Calculated properties

At the rVV10 level, Ge2SnMgO4 in P4mm, tetragonal (under 6 GPa pressure) shows a relative volume change of -13.05 %.
At the DFT-r2SCAN level, Cs2AuSbBr6 in P4/mmm, tetragonal (in the unit cell of Cs2AuSbI6) (remark: doubtful) shows an electronic DOS g(EF) of 0.197 states/eV per atom.
At the PET-OMAD-S (machine-learned potential) level, Si5C3Ge2 in R3m, rhombohedral (remark: without LO-TO splitting) shows a maximum zone-center phonon frequency (no LO-TO splitting) of 829 cm⁻¹.
In experiments on GaAl2N3 (alloy, P63mc), the band gap is 4.87 eV (film, optical transmittance and reflectance). At the PBE0@PBE level, GaAl2N3 in P3m1, trigonal (biaxially strained by +2% in the (0001) plane) shows a theoretical energy gap of 4.58 eV.
According to PBE+D3(BJ), Mo3SnS8 in Imm2 (+1.5% biaxial strain in the (010) plane) has a DOS near EF (about ±0.4 eV) of 0.220 states/eV per atom, an energy difference ΔE with respect to the unstrained lattice of 5.568 meV atom⁻¹ and a mean in-plane stress σ∥ (positive = tensile) of 3.113 GPa.
Experimentally, YAlO3 (perovskite, Pnma) at ambient pressure has a density of 5.35 g/cm³ (from unit-cell volume). According to DFT-PBEsol, YAlO3 in R-3, rhombohedral (under 4 GPa pressure) has a cell parameter a of 5.180 angstrom, a unit-cell edge length c of 14.16 angstrom, a mass density of 4.962 g/cm^3, a mean nearest-neighbour distance of 1.956 angstrom, a minimum first-shell distance around Y of 2.153 angstrom and a longest center-to-vertex distance in the Y coordination polyhedron of 2.352 angstrom.
According to DFT-PBEsol, K3ClBr2 in P-6m2, hexagonal (P-6m2 site ordering, fraction of unlike pairs = 19%) has a total energy with respect to the P-6m2 configuration with 38% unlike-atom pairs of 1.509 meV atom⁻¹.
At the DFT-PBEsol level, CuAu-ordered In0.5Ga0.5P shows a ΔHf of -0.27 eV per atom.
At the HSE06@PBE level, ordered Mg0.75Zn0.25O in Cm, monoclinic shows a theoretical minimum direct band gap of 4.219 eV.
In the lab, unstrained ZnSe0.5Te0.5 (alloy, F-43m) shows a band gap of 2.12 eV. At the DFT-r2SCAN level, ordered ZnSe0.5Te0.5 in Pm, monoclinic ((001)-plane biaxial strain: -2.25%, cell clamped out of plane) shows a theoretical energy gap of 1.60 eV.
According to vdW-DF, Ba2CaWO6 in I4/m, tetragonal (biaxially strained by -1.5% in the (110) plane) has an energy difference ΔE with respect to the unstrained lattice of 5.240 meV atom⁻¹ and a mean in-plane stress σ∥ (positive = tensile) of -3.691 GPa.
At the PET-OMat-S (machine-learned potential) level, FeTaN2 in P-6m2 shows an elastic stiffness coefficient c44 of 13.01 GPa and a νH of 0.372.